Sr2CoAuO (P4/mmm, #123) by DFT-r2SCAN (remark: without LO-TO splitting) → top zone-centre optical mode 650 cm⁻¹
Ta9Sn2Pb (C2/m, #12), (100) biaxial strain, ε∥ = -3.6%, ε⊥ = 0 by DFT-PBEsol (remark: without LO-TO splitting) → top zone-centre optical mode 243 cm⁻¹
rhombohedral Bi2Te3 (R-3m), -3.6% uniaxial strain along [1-100] by vdW-DF-C09 (remark: without LO-TO splitting) → top zone-centre optical mode 149 cm⁻¹ [experiment: unstrained Bi2Te3 (tetradymite, R-3m): highest zone-centre phonon = 134 cm⁻¹ (Raman spectroscopy)]
Rb2SeCl6 (Fm-3m, #225) by DFT-r2SCAN (remark: without LO-TO splitting) → top zone-centre optical mode 285 cm⁻¹
FeSi (Pm-3m, #221), -1% isotropic strain within the (110) plane by HSE12s (remark: without LO-TO splitting) → top zone-centre optical mode 365 cm⁻¹ [experiment: unstrained FeSi (cubic, P213): highest zone-centre phonon = 466 cm⁻¹ (single crystal, 20 K, infrared reflectivity with Kramers-Kronig analysis)]
AlNbO4 (I-4m2, #119), +1% isotropic strain within the (001) plane by DFT-r2SCAN (remark: without LO-TO splitting) → top zone-centre optical mode 684 cm⁻¹
LaIn2HgSi (I4mm, #107) by DFT-HSE06 (remark: without LO-TO splitting) → top zone-centre optical mode 251 cm⁻¹
NiCu2 (I4/mmm, #139) by MEAM (force field) (remark: without LO-TO splitting) → top zone-centre optical mode 242 cm⁻¹
Na2MoF5 (P4/mmm, #123) by PET-OMat-S (machine-learned potential) (remark: not the ground state; without LO-TO splitting) → top zone-centre optical mode 653 cm⁻¹
Ag4BC (P4/mmm, #123) by DFT-HSE06 (remark: without LO-TO splitting) → top zone-centre optical mode 302 cm⁻¹
Li3In (Fm-3m), at 3 GPa by DFT-r2SCAN (remark: without LO-TO splitting) → top zone-centre optical mode 394 cm⁻¹
Pb2MgSnSe4 (P2/m) by PET-OMAD-S (machine-learned potential) (remark: without LO-TO splitting) → top zone-centre optical mode 180 cm⁻¹
TaRuNiCu (Pmmm) by DFT-r2SCAN (remark: without LO-TO splitting) → top zone-centre optical mode 261 cm⁻¹
TlInS (Cmcm, #63), -2.4% isotropic strain within the (001) plane by DFT-r2SCAN (remark: without LO-TO splitting) → top zone-centre optical mode 224 cm⁻¹
Ba2Ag5LaSe5S (Cm, #8) by DFT-PBEsol (remark: without LO-TO splitting) → top zone-centre optical mode 230 cm⁻¹
LuZrZnCd (I4/mmm, #139) by HSE12s (remark: without LO-TO splitting) → top zone-centre optical mode 192 cm⁻¹
CdHgSeTe (P3m1, #156) by PET-OMat-S (machine-learned potential) (remark: without LO-TO splitting) → top zone-centre optical mode 168 cm⁻¹
KCuI2 (I-42d, #122) by DFT-r2SCAN (remark: without LO-TO splitting) → top zone-centre optical mode 149 cm⁻¹
CaCu2 (Imma, #74), cell parameters taken from CaAu2 by DFT-PBEsol (remark: without LO-TO splitting) → top zone-centre optical mode 184 cm⁻¹
Pb2MgSSe2 (Imm2, #44), cell parameters taken from Pb2CdSSe2 by DFT-PBEsol (remark: without LO-TO splitting) → top zone-centre optical mode 208 cm⁻¹
GaAl2As2Sb (I-4m2, #119), +2.25% axial strain in the [100] direction by DFT-PBEsol (remark: without LO-TO splitting) → top zone-centre optical mode 358 cm⁻¹
NbCuNi6 (Cmmm, #65), (001) biaxial strain, ε∥ = -3%, ε⊥ = 0 by DFT-PBEsol (remark: without LO-TO splitting) → top zone-centre optical mode 327 cm⁻¹
AgAlO2 (I-42d, #122) by MACE-MPA-0+D3(BJ) (machine-learned potential) (remark: without LO-TO splitting) → top zone-centre optical mode 792 cm⁻¹ [experiment: AgAlO2 (3-layer polytype, R-3m): highest zone-centre phonon = 711 cm⁻¹ (powder, Raman)]
Ba2LaTaO6 (C2/m, #12), -1% isotropic strain within the (001) plane by DFT-r2SCAN (remark: without LO-TO splitting) → top zone-centre optical mode 790 cm⁻¹